Computed values

ZrSi2N4 (#6), O_N (site 3 of 8), 6.25% O | GGA-PBE | cell parameter a: 7.773 Å | b: 3.062 Å | c lattice constant: 7.845 Å | mean nearest-neighbor distance d_NN of the dopant site: 1.651 Å | change in cell volume per atom: -1.750 %
Al8C3Si3 (#8) | SCAN (remark: doubtful: it includes the strain energy of another functional's geometry) | formation energy per atom: 0.12 eV/atom
GeSi2O6 (#5) | HSE | calculated largest energy gap near the Fermi level: 6.492 eV | calculated HOMO-LUMO gap: 6.492 eV
M'-type yttrium tantalate (010) surface, 5.4 Å film | GGA-PBEsol | E_surf: 0.68 J m⁻²
TiCoNiSi2 (100) surface (#119), 3.6 Å film | GGA-PBEsol | DOS near E_F (about ±0.2 eV): 0.800 states/eV per atom
LaNbGe3 (#194) | optB88-vdW | DOS near E_F (about ±0.4 eV): 0.417 states/eV per atom
silver bismuth sulfide (11-20) surface (#166), 6.2 Å film | HSE | calculated minimum direct energy gap: 1.290 eV
low cristobalite (silica), H_i[0], 24-atom cell | GGA-PBE | calculated largest energy gap near the Fermi level: 3.834 eV | calculated HOMO-LUMO gap: 3.834 eV [experiment: undoped SiO2 (amorphous, fused silica): band gap 9.0 eV (298 K)]
CSi3 (#156), B_Si (next to 1 C), 1 in 27 | GGA-PBEsol | substitutional energy: -1.07 eV
rock-salt lead selenide (001) surface, 15.3 Å film | LDA | ionization potential: 4.68 eV
TaAl (#166) | GGA-PBE | formation energy per atom: -0.07 eV/atom [experiment: TaAl (phase not stated): formation enthalpy -19.2 kcal/mol (298 K)]
SnSiO4 (#65) | HSEsol | calculated largest energy gap near the Fermi level: 3.964 eV | calculated HOMO-LUMO gap: 3.964 eV
Al3BN4, 2D sheet | GGA-PBEsol | ionization potential: 5.44 eV
Ti4PdPt3Sn4 (P-43m) | PET-OMAD-S (machine-learned potential) | formation energy per atom: -0.80 eV/atom
InAl2As3 (010) surface (#44), 6.2 Å film | PBEsol+D3(BJ) | calculated band-gap energy: 0.19 eV
HZO (110) surface (#88), 7.1 Å film | RPBE (remark: doubtful: it includes the strain energy of another functional's geometry) | E_surf: 0.79 J m⁻²
MgZn2Se3 (P3m1), neutral Zn-on-Mg antisite, 24-atom cell, from the pure elements | GGA-PBEsol | defect formation enthalpy ΔH_f: 1.05 eV
anatase-type zirconia (001) surface (#141), 8.1 Å film | HSE06@PBE | calculated minimum direct energy gap: 5.330 eV [experiment: bulk ZrO2 (monoclinic, P21/c): smallest direct gap 5.3 eV (electron energy loss spectroscopy)]
theta-alumina (001) surface (#12), 10.9 Å film | PBE+D3 (remark: doubtful: it includes the strain energy of another functional's geometry) | E_surf: 2.08 J m⁻² [experiment: Al2O3 (phase not stated): mean surface energy 0.905 J/m² (face)]
Zn5CdSe3Te3 (#157) | GGA-PBEsol | average volume per atom: 26.0 Å³ per atom
CaH2O2 (#164), 2D sheet, 2 layers | PET-OMat-S+D3(BJ) (machine-learned potential) | cleavage energy E_cl: 0.60 J m⁻²
ThPdSn (F-43m), (110) surface, 14.2 Å film | rev-vdW-DF2 | conduction band minimum below the vacuum level: 3.66 eV
HgCdSTe (11-20) surface (#160), 6.6 Å film | GGA-PBEsol | E_surf: 0.25 J m⁻²
α-SnO (P4/nmm), sheet, 1 layer | SevenNet-l3i5 (machine-learned potential) (remark: doubtful: it includes the strain energy of another functional's geometry) | formation energy per atom: -1.26 eV/atom